Task: estimate the r2SCAN result for Ca2La2Ru [P4/mmm, tetragonal].
Answer: volume per atom 35.7 Å³/atom

Task: estimate the PET-MAD-S 1.6 (machine-learned potential) result for LiC2HO2 [P-1, triclinic] (+3% uniaxial strain along [100]).
Answer: volume per atom 9.9 Å³/atom
Measurements on unstrained LiC2HO2 (P-1) find a volume of 9.79 Å³/atom (120 K, diffraction).

Q: What does r2SCAN give for MgGaAlSeSTe2 [P1] (+1% biaxial strain in the (010) plane)?
A: The volume per atom is 28.6 Å³/atom.

Q: What does r2SCAN give for IrO4V [Cmmm, orthorhombic]?
A: The volume per atom is 10.2 Å³/atom.

Task: estimate the optPBE-vdW result for MgMnSn [P4/nmm].
Answer: volume per atom 20.4 Å³/atom

Task: estimate the HSE06 result for KLiTe2Zn [I-4m2, tetragonal].
Answer: volume per atom 29.0 Å³/atom

Q: What does HSE06 give for Hf3ZnN [Pm-3m]?
A: The volume per atom is 16.8 Å³/atom.

Q: What does r²SCAN+rVV10 give for RuTa3 [P4/mmm, tetragonal]?
A: The volume per atom is 16.7 Å³/atom.

Task: estimate the PBEsol result for SnTi2Zn [I-4m2, tetragonal].
Answer: volume per atom 17.0 Å³/atom

Q: What does r²SCAN-L give for Ag2PdY3 [P4/mmm, tetragonal] (at 0.5 GPa)?
A: The volume per atom is 23.0 Å³/atom.

Task: estimate the TM result for Al3Cu2 [P-3m1, trigonal] (-1% uniaxial strain along [11-20]).
Answer: volume per atom 14.3 Å³/atom

Q: What does PET-OMat-S (machine-learned potential) give for ordered MgS0.25Se0.5Te0.25 [P-4m2, tetragonal] (-0.8% uniaxial strain along [110])?
A: The volume per atom is 27.6 Å³/atom.

Task: estimate the LDA result for CGe4Pb [I-4m2, tetragonal] (at 3 GPa).
Answer: volume per atom 19.3 Å³/atom

Q: What does rev-vdW-DF2 give for ordered LiMg0.5Zn0.5H3 [R3, rhombohedral] (at 6 GPa)?
A: The volume per atom is 8.1 Å³/atom.

Q: What does SCAN give for AlCs2H5 [P4/mmm, tetragonal]?
A: The volume per atom is 19.7 Å³/atom.

Task: estimate the PET-MAD-S 1.6 (machine-learned potential) result for Ca2GaPt2 [Immm, orthorhombic].
Answer: volume per atom 21.2 Å³/atom

Task: estimate the vdW-DF3-opt2 result for lead diselenide [P42/mnm, tetragonal].
Answer: volume per atom 31.2 Å³/atom

Q: What does SCAN+rVV10 give for Cs3Li3Bi2 [R-3m]?
A: The volume per atom is 40.4 Å³/atom.

Task: estimate the PBEsol result for B3 aluminium phosphide (-0.8% biaxial strain in the (111) plane).
Answer: volume per atom 20.2 Å³/atom

Task: estimate the MS0 result for IrCuAl4 [R-3m].
Answer: volume per atom 16.3 Å³/atom

Task: estimate the BEEF-vdW result for NiSe4W [P2/c, monoclinic].
Answer: volume per atom 20.0 Å³/atom

Task: estimate the PBEsol result for cubic ReO3 [Pm-3m] (at 6 GPa).
Answer: volume per atom 12.9 Å³/atom
Experiment gives ReO3 (Pm-3m) at ambient pressure a volume of 13.02 Å³/atom (diffraction).

Task: estimate the LAK result for B2 iron monosilicide.
Answer: volume per atom 10.3 Å³/atom

Task: estimate the MACE-MPA-0 (machine-learned potential) result for CoPt3Si8 [Pm-3m, cubic].
Answer: volume per atom 15.6 Å³/atom

Q: What does MS-PBEl give for BiSeZr [Immm, orthorhombic]?
A: The volume per atom is 24.9 Å³/atom.

Task: estimate the rVV10 result for 1T-titanium diselenide [P-3m1, trigonal] (+1.2% uniaxial strain along [1-100]).
Answer: volume per atom 22.6 Å³/atom
Experimentally, unstrained TiSe2 (P-3m1) has a volume of 21.60 Å³/atom (diffraction).

Q: What does optB88-vdW give for C40 tantalum digermanide?
A: The volume per atom is 16.8 Å³/atom.
Measurements on TaGe2 (P6422) find a volume of 15.79 Å³/atom (diffraction).

Task: estimate the PBEsol result for AsO5Ta [P4/nmm, tetragonal] (-1.2% uniaxial strain along [110]).
Answer: volume per atom 12.7 Å³/atom

Q: What does LDA give for 3C-elemental silver?
A: The volume per atom is 16.0 Å³/atom.
Experiment gives Ag (Fm-3m) a volume of 17.05 Å³/atom (293 K, diffraction).

Q: What does MACE-MPA-0 (machine-learned potential) give for iron disilicide [Fm-3m, cubic] (-1% biaxial strain in the (111) plane)?
A: The volume per atom is 13.0 Å³/atom.
Experimentally, unstrained FeSi2 (P4/mmm) has a volume of 12.88 Å³/atom (diffraction).

Q: What does TM give for GaTl2Zr [I4/mmm, tetragonal]?
A: The volume per atom is 21.3 Å³/atom.

Q: What does MACE-MPA-0 (machine-learned potential) give for AgBO4Si [I-4, tetragonal]?
A: The volume per atom is 11.6 Å³/atom.